{"compound": "srebrodolskite (dicalcium ferrite)", "method": "r²SCAN", "atomisation energy per atom [eV atom⁻¹]": 5.49}
{"compound": "Sm2Mn3Sb4S12", "space_group": "#12", "method": "vdW-DF2", "remark": "in its own antiferromagnetic order; 4f moments left out", "magnetic moment per atom [μB per atom]": 0.00}
{"compound": "hauerite (manganese disulphide)", "space_group": "#205", "method": "OFR2", "ΔH_f [eV atom⁻¹]": -0.50, "measured": "formation enthalpy -210 kJ/mol (298 K, thermochemical tables)"}
{"compound": "cubic dimagnesium stannide", "method": "r2SCANh", "computed E_g [eV]": 0.52, "measured": "band gap 0.21 eV (antifluorite, 298 K)"}